First-principles data

Ca3InO (space group Pm-3m) by SOGGA11 → V/N 25.1 Å3/atom
delafossite ScCuO2 (space group R-3m), +0.5% biaxial strain in the (11-20) plane by DFT-HSE06 → computed band gap 3.64 eV; vs experimental value: unstrained ScCuO2 (3-layer polytype, R-3m): optical gap = 3.88 eV (powder, UV-vis absorption spectra)
AlCoMn2 (space group F-43m), +0.5% uniaxial strain parallel to [001] by MACE-MPA-0 (machine-learned potential) → E(ε) − E(0) 0.096 meV atom⁻¹, axial stress under uniaxial loading (tensile positive) 0.520 GPa
SiGe (space group P-3m1), -0.75% biaxial strain in the (0001) plane by DFT-PBEsol → E(ε) − E(0) 1.532 meV atom⁻¹, average in-plane normal stress (+ tensile, − compressive) -1.562 GPa
Al2BeSe4 (space group I-4) by TASK → computed band gap 3.82 eV
AlAsGa2Sb2 (space group P3m1), +0.75% uniaxial strain parallel to [0001] by BEEF-vdW → V/N 28.6 Å3/atom
PS3Sn (space group R-3), [11-20] axis strained by -3%, remaining dimensions unchanged by TASK → computed min. direct gap 2.521 eV
Ir2NiSi6 (space group P-3m1) by SevenNet-l3i5 (machine-learned potential) → softest optical mode frequency at q = 0 (negative if unstable) 32.36 cm⁻¹
Se3V2 (space group R-3c) by DFT-PBEsol (remark: not the ground state; doubtful) → V/N 17.6 Å3/atom
Lu2ZnTiO6 (space group R-3) by DFT-PBEsol → ε(0) 33.1
AlTi3W2 (space group P4/mmm) by PET-OMat-S (machine-learned potential) → enthalpy of formation -0.14 eV/atom
AsIn6N2P2Sb (space group P1) by DFT-r2SCAN → unit cell dimension a 6.973 Å, unit cell dimension b 6.976 Å, lattice parameter c 7.052 Å, ρ_calc 5.746 g/cc, average nearest-neighbor distance 2.336 Å
O3Pd4S (space group I-42m) by DFT-PBEsol → D(E) averaged from about 0.4 eV below to about 0.4 eV above EF 0.271 states/eV per atom, modulus of rigidity (Hill average) 29.14 GPa, Young's modulus (Voigt–Reuss–Hill average) 82.36 GPa, highest phonon frequency at q = 0 for the cell used in the calculation 552.5 cm⁻¹, E_mix (ref. PdO and PdS, both P42/mmc) 33.94 meV atom⁻¹, Voigt-Reuss-Hill Poisson ratio ν_VRH 0.413
ordered Cd0.75Zn0.25S (space group R3m) by DFT-r2SCAN → V/N 23.9 Å3/atom
FH2MgRb (space group P4/mmm), +0.75% uniaxial strain parallel to [110] by PBEsol+D4 → softest optical mode frequency at q = 0 (negative if unstable) 157.0 cm⁻¹, average high-frequency dielectric constant 3.148, zero-frequency electronic refractive index (directional average) 1.774
AlY2Zn (space group Amm2) by DFT-PBEsol → enthalpy of formation -0.36 eV/atom